Calculated properties

We ran BEEF-vdW on a neutral vacant Y site (Va(Y)) in tetragonal Hf1 Pt6 Y1 (P4/mmm) (32 atoms/cell) and found that its DOS near E_F (about ±0.4 eV) is 0.649 states/eV per atom.
We ran LDA on Re substituting for Si in CsCl-type RuSi (Pm-3m) (1 in 16) and found that its DOS near E_F (about ±0.4 eV) is 0.316 states/eV per atom, its spin polarization around the Fermi energy is 12.07 %, its total spin moment per cell is 2.046 Bohr magnetons and its maximum local spin moment is 1.370 Bohr magnetons.
When O substituting for H (site 1 of 2) in CsMgH3 (R-3m) (3.7% O) is calculated with r2SCAN, the a is 6.238 Å, the c-axis length is 22.19 Å, the average of the 2 shortest interatomic distances from the doping site is 1.961 Å and the relative change in mean atomic volume is 0.215 %.
We ran PBEsol on neutral H at an interstitial site (Hᵢ) in tetragonal Ni6 Ru1 Zn1 (P4/mmm) (32-atom simulation cell, with respect to the elemental phases) (remark: doubtful: the cells may be in different spin or electronic states, so their differences needn't come from the stated change) and found that its formation energy is -0.23 eV.
We ran r2SCAN on orthorhombic Mg3 S1 Si1 (Imma) and found that its crystal density is 2.063 g/cm3, its mean nearest-neighbour (NN) spacing is 2.538 Å, its a is 6.061 Å, its length of lattice vector b is 10.72 Å, its c-axis length is 6.594 Å and its average distance between S and its 6 nearest neighbours is 2.596 Å.
When hexagonal Ni1 P1 Y1 (P6₃/mmc) is calculated with LDA, the DOS near E_F (about ±0.4 eV) is 0.491 states/eV per atom.
When LaRhSn2 (Cmcm) is calculated with r2SCAN, the DOS near E_F (about ±0.2 eV) is 0.447 states/eV per atom.
We ran HSE06 on a rhombohedral La1 P1 S1 Y1(112̄0) slab (R3m) (10.1 Å thick film) and found that its DOS near E_F (about ±0.2 eV) is 0.327 states/eV per atom.
We ran vdW-DF-C09 on a neutral Se vacancy (site 4 of 7) in Mg2Cd4ZnSe7 (R3m) (42-atom cell, from the pure elements) (remark: doubtful: it includes the strain energy of another functional's geometry) and found that its formation energy is 2.85 eV.
We ran HISS on the (001) surface of Au6Ag2In (C2/m) (8.2 Å film) (remark: doubtful: it includes the strain energy of another functional's geometry) and found that its E_surf is 1.16 J/m2.
When TaNiGe (Pnma) is calculated with r²SCAN+rVV10, the DOS near E_F (about ±0.4 eV) is 0.517 states/eV per atom.
When a neutral vacant Pt site (Va(Pt)) (site 1 of 4) in tetragonal Bi1 Pt9 Sn2 (P4/mmm) (24 atoms/cell) is calculated with r²SCAN+SOC, the DOS near E_F (about ±0.4 eV) is 0.457 states/eV per atom.
We ran MS-B86bl on a neutral Zr vacancy (site 3 of 6) in Zr2CN (P3m1) (36-atom cell, from the pure elements) (remark: doubtful: it includes the strain energy of another functional's geometry) and found that its formation energy is 5.89 eV.
We ran r²SCAN+D3(BJ) on monoclinic S5 Te1 W3 (Cm) and found that its crystal density is 7.967 g/cm3, its mean nearest-neighbour (NN) spacing is 2.435 Å, its a is 13.07 Å, its length of lattice vector b is 3.231 Å, its c-axis length is 9.939 Å and its ∠(a, c) of the conventional cell is 123.5 deg.
When a sheet of monoclinic Ga6 S1 Se5 (Cm) (1 layer thick) is calculated with GLLB-SC, the electron effective mass is 0.20 m₀.
When Y substituting for In (site 2 of 2) in epsilon-InSe (P-6m2) (1 in 16) is calculated with rVV10, the substitution energy E_sub is -1.45 eV.
When an orthorhombic calcium titanate(001) slab (Pnma) (5.3 Å thick film) is calculated with r2SCAN, the ionisation energy is 6.24 eV.
We ran r2SCAN on tetragonal CaCl₂ (calcium chloride) (P4₂/mnm) and found that its cell volume per atom is 28.5 Å³/atom. Experimentally, CaCl2 (Pnnm) has a volume of 28.09 Å³/atom (diffraction).
When monoclinic Ag4 S3 Se1 Te4 Y4 (Pm) is calculated with HSE06, the calculated band gap E_g is 2.27 eV.
When tetragonal Ge2 Ru2 Sr1 (I4/mmm) is calculated with TASK, the DOS near E_F (about ±0.2 eV) is 0.350 states/eV per atom.
When a trigonal F6 Mg2 Sr1(101̄1) slab (P3̄1m) (13.6 Å thick film) is calculated with HSE12, the calculated min. direct gap is 8.922 eV.
When the (11-20) surface of GeS (R3m) (7.5 Å film) is calculated with PBEsol+SOC, the calculated min. direct gap is 0.963 eV. Measurements on bulk GeS (Pnma) find a smallest direct gap of 1.6 eV (single crystal, room-temperature absorption).
We ran MACE-MPA-0+D3(BJ) (machine-learned potential) on Ca6SiGeO2 (Fm-3m) and found that its heat of formation is -1.68 eV atom⁻¹.
When monoclinic Ge1 I4 La4 Pb1 (C2/m) is calculated with rev-vdW-DF2, the cell volume per atom is 38.7 Å³/atom.
We ran HISS on a trigonal F6 Sr1 Zn2(112̄0) slab (P3̄1m) (5.3 Å thick film) and found that its EA is 2.34 eV.
We ran r2SCAN on Ta substituting for Zr (Ta(Zr)) (8-fold site) in hexagonal Ga1 Sn3 Zr5 (P6₃/mcm) (sublattice concentration 1/20) and found that its DOS near E_F (about ±0.4 eV) is 0.566 states/eV per atom.
When monoclinic TiS₃ (titanium trisulfide) (P2₁/m) is calculated with r²SCAN+D3(BJ), the calculated band gap E_g is 0.51 eV. In experiments on it, the band gap is 0.9 eV (77 K, photocurrent spectroscopy).
When K5CuBi2 (R-3m) is calculated with PBEsol, the G_VRH is 4.39 GPa, the Young's modulus E in the Hill approximation is 12.01 GPa, the C11 is 29.25 GPa, the C12 is 12.56 GPa, the C13 is 3.47 GPa and the C33 is 39.99 GPa.
We ran HSE06 on a neutral Si-on-Sn antisite (Si(Sn)) in trigonal Ge1 Si2 Sn1 (P3̄m1) (32-atom simulation cell, with respect to the elemental phases) (remark: doubtful: it includes the strain energy of another functional's geometry) and found that its formation energy is -0.15 eV.
When a neutral Ge-on-Si antisite (Ge(Si)) (site 2 of 3) in monoclinic Ge7 Si3 Sn6 (Pm) (32-atom simulation cell, with respect to the elemental phases) is calculated with r2SCAN, the formation energy is -0.13 eV.
When Pd5Ni2 (I4/mmm) is calculated with PBEsol, the net spin moment is 0.38 Bohr magnetons per atom.
We ran HSE06 on SrCaO4 (C2/m) and found that its cell volume per atom is 13.9 Å³/atom.